DFT results

When ScGe2SbTe5 (space group P3m1, No. 156) (+2.4% axial strain in the [11-20] direction) is calculated with rev-vdW-DF2, the E(ε) − E(0) is 3.045 meV atom⁻¹ and the uniaxial stress (+ tensile, − compressive) is 1.410 GPa.
We ran r2SCAN+rVV10 on ordered SnS1.5Se0.5 (space group Pmc2_1, No. 26) and found that its theoretical smallest direct gap is 1.103 eV.
We ran r2SCAN on Cu2O (space group Pn-3m, No. 224) (remark: without LO-TO splitting) and found that its highest phonon wavenumber at q = 0 (without LO–TO splitting) is 654 cm-1. Measurements on it find a highest zone-centre phonon of 605 cm⁻¹ (cuprite, single crystal, infrared reflectance with Kramers-Kronig transformation).
When NiCu (space group Pmmn, No. 59) (-0.75% (001) biaxial strain) is calculated with PBE, the D(E) averaged from about 0.2 eV below to about 0.2 eV above EF is 0.972 states/eV per atom, the mean carrier speed at the Fermi energy is 2.307 10⁵ m/s, the DOS spin polarization near EF is -47.13 % and the maximum site-projected spin moment is 0.308 μB.
When Rb2TlScCl6 (space group Fm-3m, No. 225) is calculated with GLLB-SC, the theoretical smallest direct gap is 5.407 eV.
We ran r2SCAN on W3ZrO8 (space group P2/m) and found that its enthalpy of formation is -2.30 eV atom⁻¹.
We ran PET-OMAD-S (machine-learned potential) on Cs2AgAlI6 (space group P4/mmm, No. 123) and found that its G_VRH is 8.59 GPa, its VRH Young's modulus is 22.50 GPa, its elastic stiffness constant C11 is 40.97 GPa, its elastic stiffness constant C12 is 11.53 GPa, its elastic stiffness constant C13 is 10.25 GPa and its elastic stiffness constant C33 is 32.35 GPa.
We ran PET-OMat-S (machine-learned potential) on Al3C2F (space group P-4m2, No. 115) and found that its lowest Γ-point phonon frequency excluding acoustic modes (imaginary reported as negative) is -134.4 cm-1.
We ran PBE on Ba2LaSbO6 (space group R-3) and found that its theoretical smallest direct gap is 4.172 eV.
When Na2Li2OSe (space group R3m, No. 160) is calculated with PBEsol (remark: doubtful), the mh* (harmonic average over directions) is 0.656 m0.
When Hf2NbMoN4 (space group P-6m2, No. 187) is calculated with PBEsol, the V/N is 10.7 Å3/atom.
When CuCo7V4O16 (space group Pmm2) is calculated with PBE+U, the lattice parameter a is 6.027 Å, the cell parameter along the b axis is 6.062 Å and the cell length c is 8.395 Å.